Crystal & Symmetry & System & Functional & Result & observed \\
\hline
NaLaSe2 & R-3m & - & HSE & a-axis lattice constant 4.364 Å; cell parameter along the c axis 20.84 Å; ρ$_{calc}$ 4.637 g/cm3; mean distance to the closest neighbouring atom 3.037 Å; closest atom–atom distance 3.013 Å & a = 4.35, c = 20.808 Å (powder X-ray diffraction) \\
PtSc$_6$Te$_2$ & P31m & - & r²SCAN & a-axis lattice constant 7.792 Å; cell parameter along the c axis 3.803 Å & - \\
HgMg$_2$S$_8$Zn$_5$ & P3m1 & - & r²SCAN & a-axis lattice constant 3.891 Å; cell parameter along the c axis 25.71 Å & - \\
antiperovskite Co3SnC & Pm-3m & - & GGA-PBEsol & a-axis lattice constant 3.791 Å & a = 3.812 Å (298 K, powder X-ray diffraction) \\
As$_8$Hf$_2$Ni$_3$Zr$_2$ & P$\bar{4}$m2 & - & r²SCAN & a-axis lattice constant 3.803 Å; cell parameter along the c axis 17.50 Å & - \\
BMn$_2$Rh$_6$ & Fm$\bar{3}$m & - & r²SCAN & a-axis lattice constant 7.838 Å & - \\
BeTe$_5$Zn$_4$ & Cm & - & r²SCAN & a-axis lattice constant 7.379 Å; length of lattice vector b 4.266 Å; cell parameter along the c axis 17.57 Å; ρ$_{calc}$ 5.509 g/cm3; mean distance to the closest neighbouring atom 2.583 Å; Zn–neighbour distance averaged over the 4 closest atoms 2.630 Å & - \\
Al$_3$Ga$_3$N$_7$Sc & Cm & - & r²SCAN & a-axis lattice constant 10.54 Å; length of lattice vector b 3.175 Å; cell parameter along the c axis 9.546 Å & - \\
KN$_2$Ta & I$\bar{4}$2d & - & r²SCAN & a-axis lattice constant 5.833 Å; cell parameter along the c axis 8.628 Å & - \\
AlIn$_4$Sb$_5$ & I$\bar{4}$m2 & Te substituting for Sb (site 3 of 3), x_Te = 4% & r²SCAN & a-axis lattice constant 4.589 Å; cell parameter along the c axis 32.56 Å; average distance from the impurity site to the 4 nearest atoms 2.945 Å; change in average atomic volume 0.885 % & - \\
A15 trimolybdenum silicide & Pm$\bar{3}$n & Cd substituting for Si, x_Cd = 12.5% & r²SCAN & a-axis lattice constant 4.907 Å; average distance from the impurity site to the 12 nearest atoms 2.804 Å; change in average atomic volume 1.375 % & - \\
IrNi2AgO6 & R3 & Se substituting for O (4-fold site), 1 in 24 & GGA-PBEsol & a-axis lattice constant 5.135 Å; cell parameter along the c axis 15.30 Å; change in average atomic volume 8.169 % & - \\
Cl$_4$Cs$_2$I$_2$Nb & I4/mmm & - & r²SCAN & a-axis lattice constant 7.870 Å; cell parameter along the c axis 10.43 Å & - \\
stannite Cu2CdSnS4 & I-42m & Si substituting for S, 1 in 16 & r²SCAN & a-axis lattice constant 5.570 Å; cell parameter along the c axis 10.99 Å; change in average atomic volume 0.536 % & - \\
CHf$_2$NZr$_2$ & Cmmm & O substituting for N, on 1 of 4 sublattice sites & r²SCAN & a-axis lattice constant 7.589 Å; length of lattice vector b 7.699 Å; cell parameter along the c axis 3.325 Å; average distance from the impurity site to the 6 nearest atoms 2.285 Å; change in average atomic volume -0.167 % & - \\
SrAu2Zn2 & Cmme & - & GGA-PBEsol & a-axis lattice constant 6.449 Å; length of lattice vector b 6.464 Å; cell parameter along the c axis 9.984 Å & - \\
C$_5$Nb$_4$W$_2$ & C2 & P substituting for C (site 4 of 5), on 1 of 15 sublattice sites & r²SCAN & a-axis lattice constant 5.487 Å; length of lattice vector b 9.532 Å; cell parameter along the c axis 5.424 Å; average distance from the impurity site to the 6 nearest atoms 2.386 Å; change in average atomic volume 2.649 % & - \\
4Ha-tantalum diselenide & - & Ge substituting for Se (site 1 of 4), on 1 of 24 sublattice sites & r²SCAN+D3(BJ) & a-axis lattice constant 3.472 Å; cell parameter along the c axis 25.38 Å; average distance from the impurity site to the 3 nearest atoms 2.559 Å; change in average atomic volume 0.277 % & - \\
β-NOTa & P2$_1$/c & P substituting for N, x_P = 6.25% & HSE & a-axis lattice constant 5.003 Å; length of lattice vector b 5.061 Å; cell parameter along the c axis 5.215 Å; average distance from the impurity site to the 4 nearest atoms 2.365 Å; change in average atomic volume 2.290 % & - \\
MgFe3C & R-3m & - & GGA-PBEsol & a-axis lattice constant 5.333 Å; cell parameter along the c axis 6.533 Å & - \\
Cu$_4$HfMg & F$\bar{4}$3m & Pt substituting for Cu, on 1 of 16 sublattice sites & r²SCAN & a-axis lattice constant 7.004 Å; average distance from the impurity site to the 6 nearest atoms 2.557 Å; change in average atomic volume 1.321 % & - \\
Rh2Pt7 & P-31m & Co substituting for Pt (next to 6 Pt and 6 Rh), 1 in 21 & r²SCAN & a-axis lattice constant 4.781 Å; cell parameter along the c axis 6.779 Å; average distance from the impurity site to the 12 nearest atoms 2.707 Å; change in average atomic volume -0.280 % & - \\
CrPt2Ni & P4/mmm & W substituting for Cr, 25% W & r²SCAN & a-axis lattice constant 3.844 Å; cell parameter along the c axis 3.743 Å; average distance from the impurity site to the 12 nearest atoms 2.673 Å; change in average atomic volume 1.199 % & - \\
CoHf$_6$Se$_2$ & P31m & - & r²SCAN & a-axis lattice constant 7.436 Å; cell parameter along the c axis 3.495 Å & - \\